DFT results

| crystal | symmetry | case | method | volume [Å³ per atom] | measured |
|---|---|---|---|---|---|
| rhombohedral GaTe | R3m | - | r²SCAN+D4 | 30.6 | GaTe (C2/m): volume 29.94 Å³/atom (diffraction) |
| monoclinic TaScCl₈ | P2 | - | optB88-vdW | 26.0 | - |
| cubic TiAs | Fm3̄m | - | r2SCAN meta-GGA | 17.3 | - |
| cubic Ga₄P | P4̄3m | - | rev-vdW-DF2 | 20.7 | - |
| orthorhombic Sn₃PbS₈ | Cmmm | - | GGA-PBE | 25.7 | - |
| InGaBSb3 | Cm | - | MACE-MPA-0 (machine-learned potential) | 27.3 | - |
| trigonal Zn₂Hg₃MgO₆ | P3m1 | - | rVV10 | 15.0 | - |
| monoclinic CSi₂N₄ | P2₁/m | -1% uniaxial deformation along [010] | GGA-PBEsol | 8.9 | - |